Bi2Si3O9 [P63/m], Fe substituting for Si, 1 in 6 by r²SCAN -> calculated max. energy gap near EF 1.207 eV, calculated E_LUMO − E_HOMO 0.733 eV
KTlS3 [Cc], phosphorus-for-sulfur substitution (next to 2 S), 1/24 substitution by r²SCAN+rVV10 -> calculated max. energy gap near EF 0.599 eV, calculated E_LUMO − E_HOMO 0.599 eV
Sr3NiPtO6 [R-3c], neutral interstitial platinum, simulation box of 44 atoms by PBE0-1/3 -> calculated max. energy gap near EF 4.317 eV, calculated E_LUMO − E_HOMO 4.317 eV, total spin magnetic moment of the cell 8 μB, maximum site-projected spin moment 1.774 μB
CuC2N3 [Cmcm] by DSH -> calculated max. energy gap near EF 4.710 eV, calculated E_LUMO − E_HOMO 4.710 eV
Hf2Zr2S3Se5 [P1], neutral antisite zirconium on the hafnium sublattice (next to 6 Se), simulation box of 24 atoms by HSE06+D3(BJ) -> calculated max. energy gap near EF 0.949 eV, calculated E_LUMO − E_HOMO 0.949 eV
HfSn2SiO8 [I-4m2] by r²SCAN -> calculated max. energy gap near EF 3.138 eV, calculated E_LUMO − E_HOMO 3.138 eV
Li2MgI4 [Cmmm], tellurium-for-iodine substitution (5-fold site), 1/16 substitution by r²SCAN -> calculated max. energy gap near EF 2.725 eV, calculated E_LUMO − E_HOMO 0.587 eV
beta-As2Te3, manganese-for-arsenic substitution, 1/14 substitution by HSE06 -> calculated max. energy gap near EF 0.580 eV, calculated E_LUMO − E_HOMO 0.000 eV, total spin magnetic moment of the cell 4 μB, maximum site-projected spin moment 4.413 μB; vs experiment: undoped As2Te3 (monoclinic, C2/m): band gap 1.0 eV (0 K)
Tl2SiSe3 [P-1] by HSE06 -> calculated max. energy gap near EF 2.367 eV, calculated E_LUMO − E_HOMO 2.367 eV; vs experiment: Tl2SiSe3 (phase not stated): band gap 2.1 eV
K3WO3F3 [R3] by HSE06 -> calculated max. energy gap near EF 6.194 eV, calculated E_LUMO − E_HOMO 6.194 eV; vs experiment: K3WO3F3 (phase not stated): band gap 4.3 eV (single crystal, inter-band transition energy)
stannite Cu2ZnGeSe4 [I-42m], In substituting for Cu, 1 in 10 by r²SCAN-L -> calculated max. energy gap near EF 0.275 eV, calculated E_LUMO − E_HOMO 0.000 eV; vs experiment: undoped Cu2ZnGeSe4 (phase not stated): band gap 1.63 eV (direct)
Hf3S4Se2 [P31m], neutral antisite sulfur on the selenium sublattice, simulation box of 27 atoms by HSE06+D3(BJ) -> calculated max. energy gap near EF 1.700 eV, calculated E_LUMO − E_HOMO 1.700 eV
CdZn5O6 [C2/m] by HSE06 -> calculated max. energy gap near EF 2.180 eV, calculated E_LUMO − E_HOMO 2.180 eV
Y2GeCl2, Br substituting for Cl in a sheet, 1 in 14 by r²SCAN -> calculated max. energy gap near EF 0.393 eV, calculated E_LUMO − E_HOMO 0.393 eV
wurtzite GaP [P63mc], B substituting for Ga, 1 in 18 by HSE06 -> calculated max. energy gap near EF 2.019 eV, calculated E_LUMO − E_HOMO 2.019 eV; vs experiment: GaP (P63mc): band gap 2.19 eV (nanostructure, film, 10 K, photoluminescence excitation)
AgBiW2O8 [C2/m], neutral interstitial bismuth, simulation box of 24 atoms by HSE06 -> calculated max. energy gap near EF 2.156 eV, calculated E_LUMO − E_HOMO 0.000 eV
InGaPSb [I212121], neutral antisite gallium on the indium sublattice, simulation box of 32 atoms by HSE06 -> calculated max. energy gap near EF 0.956 eV, calculated E_LUMO − E_HOMO 0.956 eV
Sr2SnO4 [P42/ncm], Se substituting for O (site 1 of 3), 1 in 16 by DSH -> calculated max. energy gap near EF 4.294 eV, calculated E_LUMO − E_HOMO 4.294 eV; vs experiment: undoped Sr2SnO4 (Cmce): optical gap 4.6 eV (roughly, at an unstated temperature, by optical absorption)
OsBr4 [Cmmm] by HSE06 -> calculated max. energy gap near EF 1.590 eV, calculated E_LUMO − E_HOMO 1.590 eV, maximum site-projected spin moment 1.474 μB
MgCd3Zn2O6 [Pm] by r²SCAN+D4 -> calculated max. energy gap near EF 0.640 eV, calculated E_LUMO − E_HOMO 0.640 eV
CsH4AlO2F4 [C2/c] by DD-r²SCANH -> calculated max. energy gap near EF 12.12 eV, calculated E_LUMO − E_HOMO 12.12 eV
Bi3NbO7 [C2221], neutral antisite bismuth on the niobium sublattice, simulation box of 44 atoms by HISS -> calculated max. energy gap near EF 2.641 eV, calculated E_LUMO − E_HOMO 2.641 eV
BaScTe3 [P-1] by HSE06 (remark: doubtful: it relaxed to a cell whose proportions differ from the given one's by over 8%) -> calculated max. energy gap near EF 1.911 eV, calculated E_LUMO − E_HOMO 1.911 eV
2H-YCuO2, calcium-for-yttrium substitution, 1/8 substitution by r²SCAN -> calculated max. energy gap near EF 3.183 eV, calculated E_LUMO − E_HOMO 0.000 eV; vs experiment: undoped YCuO2 (phase not stated): optical gap 3.5 eV